{"formula": "MoRhNiAg", "sg": "P4mm", "xc": "DFT-PBEsol", "mean atomic volume [Å^3/atom]": 13.8}
{"formula": "Co₃CuAl₄", "sg": "P2/m", "case": "+2.4% uniaxial deformation along [001]", "xc": "mBEEF", "mean atomic volume [Å^3/atom]": 11.9}
{"formula": "Li6AsP", "sg": "P-6m2", "xc": "BEEF-vdW", "mean atomic volume [Å^3/atom]": 15.1}
{"formula": "Ba₃CaHf₂Se₈", "sg": "P-3m1", "xc": "DFT-PBEsol", "mean atomic volume [Å^3/atom]": 32.3}
{"formula": "Ba₄PbO₅", "sg": "I4", "xc": "DFT-r2SCAN", "mean atomic volume [Å^3/atom]": 20.6}
{"formula": "Cs2HfF4Br2", "sg": "C2/m", "xc": "TM", "remark": "doubtful: it relaxed to a cell whose proportions differ from the given one's by over 8%", "mean atomic volume [Å^3/atom]": 25.6}
{"formula": "Fe₂Au₆Li", "sg": "C2/m", "xc": "DFT-PBEsol", "mean atomic volume [Å^3/atom]": 15.4}
{"formula": "CoPt₆In", "sg": "P4/mmm", "case": "ε_biax = +1% in the (001) plane", "xc": "DFT (LDA)", "remark": "not the ground state", "mean atomic volume [Å^3/atom]": 14.7}
{"formula": "AgC₂N₃", "sg": "Pnma", "case": "ε_biax = -3% in the (001) plane", "expt.": "unstrained AgC2N3 (Pnma): volume 14.53 Å³/atom (diffraction)", "xc": "SevenNet-l3i5 (machine-learned potential)", "remark": "doubtful: it relaxed to a cell whose proportions differ from the given one's by over 8%", "mean atomic volume [Å^3/atom]": 17.5}
{"formula": "SrMg₄O₅", "sg": "C2/m", "case": "ε_biax = +4.5% in the (001) plane", "xc": "PET-OMat-S (machine-learned potential)", "mean atomic volume [Å^3/atom]": 11.9}
{"formula": "monoclinic CaGe₂O₅", "case": "ε_biax = +2.4% in the (100) plane", "expt.": "unstrained CaGe2O5 (P1): volume 11.28 Å³/atom (diffraction)", "xc": "PET-OMat-S+D3(BJ) (machine-learned potential)", "mean atomic volume [Å^3/atom]": 12.0}
{"formula": "Pb3Zn2S2Te3", "sg": "Imm2", "xc": "PET-OMat-S (machine-learned potential)", "mean atomic volume [Å^3/atom]": 35.0}